compound	space group	case	experiment	functional	remark	result
Cs4TlCl5	I4	-	-	DFT-r2SCAN	without LO-TO splitting	top optical phonon 123 cm-1
CsCu$_2$BiCl$_6$	No. 148	at 0.5 GPa	-	DFT-PBEsol	-	lowest optical phonon at the zone centre (negative if imaginary) 14.26 cm⁻¹; mean electronic relative permittivity 3.688; long-wavelength refractive index (mean over directions) 1.921; birefringence (extraordinary less ordinary index) -0.354
LaInO3	P63/mmc	-3% uniaxial strain along [11-20], other dimensions held	-	DFT-HSE06	-	computed smallest direct gap 4.138 eV; energy relative to the unstrained cell 9.920 meV/atom; uniaxial stress, positive in tension -6.941 GPa
Zr$_4$P$_2$Se$_3$S	No. 6	-2.25% uniaxial strain along [100], other dimensions held	-	rVV10	-	energy relative to the unstrained cell 5.224 meV/atom; uniaxial stress, positive in tension -3.388 GPa
MgCd$_2$STe$_2$	No. 156	-	-	PBEsol+SOC	without LO-TO splitting	top optical phonon 265 cm-1
LaAuMgSb$_2$	No. 156	-	-	r2SCAN+SOC	-	energy of formation -0.8 eV/atom
AgAlSe$_2$ (silver aluminum selenide)	No. 156	-1% biaxial strain in the (0001) plane	unstrained AgAlSe2 (I-42d): volume = 23.83 Å³/atom (diffraction)	PET-OMat-S (machine-learned potential)	-	volume 22 Å³/atom
InAl$_2$P$_2$As	No. 119	-3.6% uniaxial strain along [110], other dimensions held	-	DFT-PBEsol	-	energy relative to the unstrained cell 10.42 meV/atom; uniaxial stress, positive in tension -4.076 GPa